crystal	symmetry	system	experiment	method	remark	result
orthorhombic Ga$_4$Ca$_2$Si$_5$O$_{18}$	Cccm	-	-	r²SCAN	-	computed band gap 4.9 eV
LaSnSbO6	P312	-	-	r²SCAN	-	volume 14 Å³/atom
tetragonal Mo$_4$GdNa$_5$O$_{16}$	I4$_1$/a	-	-	r²SCAN+U with independent particles and r²SCAN+U's gap, at long wavelengths	-	long-wave birefringence by independent particles 0.004; long-wave refractive index by independent particles 1.98
hexagonal ZnHf$_4$N$_2$	P6$_3$/mmc	-	-	r²SCAN	-	density 12.37 g/cm³; energy above competing phases 71 meV/atom; cohesive energy 6.45 eV/atom; states at Fermi level 0.50 per eV per atom
orthorhombic InSbS$_3$	Pnma	-	-	HSE06	-	computed band gap 2.1 eV
orthorhombic TaGaBa$_4$O$_8$	Cmmm	-	-	HSE06	-	computed least direct gap 4.87 eV; density 7.05 g/cm³; energy above competing phases 1 meV/atom
orthorhombic HgMg$_3$O$_4$	Pmn2$_1$	-	-	r²SCAN	-	bulk modulus 117 GPa
triclinic Al$_4$SiO$_8$	P$\bar{1}$	(001) surface	-	r²SCAN+rVV10	may be polar	surface energy 1.8 J/m2
orthorhombic InKSe$_2$	Fdd2	-	-	HSE06+D3	-	net magnetic moment 0.0 μB/atom
monoclinic GaSiO$_3$	C2/c	-	-	HSE06	-	computed least direct gap 4.29 eV
clinopyroxene FeCaSi$_2$O$_6$	-	-	volume 11.35 Å³/atom (diffraction)	r²SCAN+U	-	volume 11 Å³/atom
trigonal Cd$_5$TeSe$_4$	P3m1	(11$\bar{2}$0) surface	-	r²SCAN+rVV10	-	surface energy 0.4 J/m2
tetragonal In$_2$SbTe	P4/mmm	-	-	r²SCAN	-	shear modulus 28 GPa; Young's modulus 71 GPa
tetragonal Co$_2$Fe	P4/mmm	-	-	r²SCAN, from the optical spectrum	-	plasma energy of the free electrons 7.19 eV
rhombohedral Sc$_4$C$_2$S	R$\bar{3}$m	-	-	r²SCAN	-	formation energy -1.1 eV/atom
orthorhombic Ag$_2$GeSe$_2$S	Cmc2$_1$	-	-	perturbation theory (r²SCAN)	-	electronic permittivity, as AMSET was given it 8.6
trigonal InGe$_2$SbTe$_5$	P3m1	-	-	r²SCAN+rVV10, from the Fermi surface	-	mean plasma frequency 1.59 eV
Ti3VC4	Cmmm	-	-	r²SCAN	-	density 5.14 g/cm³; energy above competing phases 14 meV/atom; cohesive energy 7.02 eV/atom; states at Fermi level 0.29 per eV per atom
G-phase Al$_{12}$Mn	-	-	-	r²SCAN, with independent particles	-	film's extinction coefficient k at 193 nm 2.42; film's refractive index n at 193 nm 0.39
orthorhombic Pt$_4$HfMg$_3$	Pmma	-	-	r²SCAN	-	bulk modulus 153 GPa
rutile-type FeF$_2$	-	wavelength: 193	refractive index 1.514 (at 589 nm, middle principal value)	HSE06 with independent particles, at long wavelengths	-	long-wave refractive index by independent particles on HSE06's bands 1.51; long-wave birefringence by independent particles on HSE06's bands 0.002
rhombohedral SnLa$_2$CaO$_6$	R$\bar{3}$	-	-	r²SCANh	-	computed band gap 5.8 eV
Sr2GaSbO6	I4/m	-	-	r²SCAN+rVV10	-	formation energy -2.6 eV/atom
chalcopyrite MgSiAs$_2$	-	-	-	Boltzmann equation in r²SCAN+rVV10	-	share of the lattice thermal conductivity that is tunnelling between modes in r2SCAN with dispersion forces at 300 K 0.65 %; ratio of the best direction's lattice thermal conductivity to the worst's at 300 K by the Boltzmann equation in r2SCAN 1.01; lattice thermal conductivity in its worst direction at 300 K by the Boltzmann equation in r2SCAN 19.69 W/(m K); mean width of the phonons, as a share of their frequency, in r2SCAN with dispersion forces at 300 K 0.5 %; mean lattice thermal conductivity at 300 K by the Boltzmann equation in r2SCAN 19.75 W/(m K)
Sc7Al3	Immm	(101) surface	-	PBEsol	-	work function 3.4 eV
monoclinic Pt$_7$Mn$_3$	C2/m	(100) surface	-	r²SCAN	-	work function 4.5 eV
tetragonal Co$_4$Fe$_3$Ge	P4/mmm	-	-	r²SCAN+DMFT at 600 K with a fixed double counting, paramagnetic, with an assumed rate for phonons	-	resistivity at 600 K by DMFT 138 μΩ cm; Seebeck coefficient at 600 K by DMFT -15.1 μV/K
cubic InRhTb$_4$	F$\bar{4}$3m	-	-	r²SCAN	4f moments left out	net magnetic moment 0.0 μB/atom
orthorhombic CdAsP	I2$_1$2$_1$2$_1$	-	-	HSE06	-	lattice thermal conductivity in its best direction at 300 K by the Boltzmann equation in HSE06 5.70 W/(m K)
monoclinic HgCu$_2$SiSeS$_3$	Cm	-	-	r²SCAN's bands fitted to HSE06's (with spin-orbit coupling)	-	band gap of the bands used, in HSE06 with spin-orbit coupling 1.46 eV
tetragonal CuNbSi	P4/nmm	-	-	r²SCAN	-	formation energy -0.5 eV/atom
rhombohedral Ga$_{10}$CaO$_{16}$	R3m	(10$\bar{1}$1) surface	-	r²SCAN	-	surface energy 1.1 J/m2